HSE06 run on monoclinic Li2Ga2SiS6 (space group Cc), constrained to the Li2In2SiS6 lattice finished: bulk modulus B_0 = 23 GPa
MVS run on L12 Ag3In, +2.4% uniaxial deformation along [111] finished: density of states N(E) averaged over approximately E_F ± 0.2 eV = 0.287 states/eV per atom, average Fermi velocity = 12.80 10⁵ m/s
PBEsol run on SrLa2Te2F4 (space group I4/mmm), +1% uniaxial strain along [001] finished: V/N = 20.6 Å³ per atom
PET-MAD-S 1.6 (machine-learned potential) run on orthorhombic WAlO4 (space group Imm2) finished: V/N = 10.1 Å³ per atom [experiment: WAlO4 (C2/m): volume = 9.78 Å³/atom (diffraction)]
r2SCAN run on tetragonal Rh3Zn2In (space group P4/mmm) finished: ΔH_f = -0.47 eV atom⁻¹
AM05 run on monoclinic Mg3Al2P4 (space group C2/c) (remark: doubtful: it includes the strain energy of another functional's geometry) finished: ΔH_f = -0.52 eV atom⁻¹
N12 run on trigonal MnBi2O6 (space group P-31m) (remark: not the ground state) finished: ΔH_f = -0.96 eV atom⁻¹
LAK run on monoclinic GaAl7P2As6 (space group Pm) (remark: doubtful) finished: effective mass of electrons = 0.36 m_0